Computed values

DFT-PBE gives tetragonal strontium hafnium ruthenium oxide Sr2HfRuO6 [I4/m] (-1% biaxial strain in the (001) plane) a magnetic moment of 0.20 Bohr magnetons per atom.
DFT-r2SCAN gives FeIr3Ni2Si3 [P3m1] a magnetic moment of 0.36 Bohr magnetons per atom.
DFT (LDA) predicts that rhombohedral indium iron oxide InFe3O6 [R3] has a magnetic moment of 0.50 Bohr magnetons per atom.
WC predicts that hexagonal molybdenum rhenium sulfide Mo3ReS8 [P-6m2] has a magnetic moment of 0.00 Bohr magnetons per atom.
DFT-PBEsol predicts that rhombohedral Co-Cu-Al compound CoCu3Al3 [R3m] has a magnetic moment of 0.08 Bohr magnetons per atom.
DFT-PBEsol gives a sheet of V2Se3Te a magnetic moment of 0.33 Bohr magnetons per atom.
DFT-PBEsol predicts that monoclinic cadmium manganese telluride CdMnTe2 [Cm] (-0.75% uniaxial strain along [010]) has a magnetic moment of 0.00 Bohr magnetons per atom.
DFT-PBEsol predicts that SrBaRu2O6 [P4/mmm] (-1.5% biaxial strain in the (001) plane) has a magnetic moment of 0.30 Bohr magnetons per atom.
DFT (LDA) gives tetragonal lanthanum manganese gold silicide La2Mn3AuSi4 [P-4m2] (+1% biaxial strain in the (001) plane) (remark: doubtful) a magnetic moment of 0.53 Bohr magnetons per atom.
DFT-r2SCAN gives tetragonal Mn-Ni-Al compound MnNi3Al2 [P4/mmm] (-2.25% uniaxial strain along [100]) a magnetic moment of 0.77 Bohr magnetons per atom.
DFT-r2SCAN gives trigonal cesium rhodium platinum fluoride Cs4RhPtF12 [P-3m1] a magnetic moment of 0.06 Bohr magnetons per atom.
rSCAN predicts that tetragonal Pb4MoWCr2O12 [I4/mmm] (remark: not the ground state; doubtful) has a magnetic moment of 0.23 Bohr magnetons per atom.
DFT-r2SCAN gives orthorhombic iron cobalt molybdenum oxide Fe2CoMo3O12 [Cmm2] a magnetic moment of 0.17 Bohr magnetons per atom.
DFT-PBEsol predicts that tetragonal Co-Cu-Al compound CoCu2Al3 [P4/mmm] has a magnetic moment of 0.07 Bohr magnetons per atom.
DFT-PBE gives brunogeierite (GeFe2O4) (+1.5% biaxial strain in the (111) plane) a magnetic moment of 1.14 Bohr magnetons per atom.
DFT-PBEsol gives SrCaHfIrO6 [I-4] a magnetic moment of 0.09 Bohr magnetons per atom.
DFT-PBE gives L12 FePd3 [Pm-3m] a magnetic moment of 1.07 Bohr magnetons per atom. Experiment gives it a saturation moment per atom of 1.1 μB (Cu3Au type, atomically ordered, low temperature).
DFT-PBEsol gives CuCo2Ni [P-6m2] a magnetic moment of 0.98 Bohr magnetons per atom.
AM05 gives NiAs-type chromium antimonide (started as Pnma) a magnetic moment of 1.41 Bohr magnetons per atom.
DFT (LDA) gives antiperovskite Fe3NiN a magnetic moment of 1.03 Bohr magnetons per atom. Experimentally, it has a saturation moment per atom of 1.43 μB (powder).
DFT (LDA) gives orthorhombic Pt-Ni compound Pt5Ni3 [Cmm2] (+2% biaxial strain in the (100) plane) a magnetic moment of 0.40 Bohr magnetons per atom.
vdW-DF-cx gives ScVTe4 [P-6m2] a magnetic moment of 0.15 Bohr magnetons per atom.
DFT-PBE predicts that tetragonal lanthanum iron vanadium oxide La2FeVO6 [P4/mmm] has a magnetic moment of 0.40 Bohr magnetons per atom.
DFT-PBE gives tetragonal Mn-Ni compound Mn2Ni [I4/mmm] (remark: not the ground state) a magnetic moment of 0.81 Bohr magnetons per atom.
DFT-PBE gives Heusler TiCo2Sn a magnetic moment of 0.50 Bohr magnetons per atom. Experimentally, TiCo2Sn (Fm-3m) has a saturation moment per atom of 0.49 μB (full Heusler).
DFT-r2SCAN gives trigonal Pd-Ni compound PdNi [P-3m1] a magnetic moment of 0.54 Bohr magnetons per atom.
DFT-PBE predicts that YVO3 [Pm-3m] (remark: not the ground state) has a magnetic moment of 0.22 Bohr magnetons per atom.
DFT-PBE gives Co2Pt6Zn4Si3 [Cmcm] a magnetic moment of 0.20 Bohr magnetons per atom.
DFT-r2SCAN predicts that cubic perovskite barium ruthenate [Pm-3m] has a magnetic moment of 0.45 Bohr magnetons per atom. Experimentally, it has a saturation moment per atom of 0.16 μB (3C cubic perovskite).
DFT-PBE predicts that hexagonal Cr3B2Ge [P63/mmc] has a magnetic moment of 0.18 Bohr magnetons per atom.
DFT (LDA) predicts that orthorhombic manganese iron germanide Mn5FeGe2 [Amm2] has a magnetic moment of 1.04 Bohr magnetons per atom.
DFT-r2SCAN predicts that hexagonal manganese phosphide [P63/mmc] (remark: not the ground state) has a magnetic moment of 1.14 Bohr magnetons per atom. In experiments on MnP (B31, Pnma), the saturation moment per atom is 0.6 μB (2S per Mn from saturation magnetization).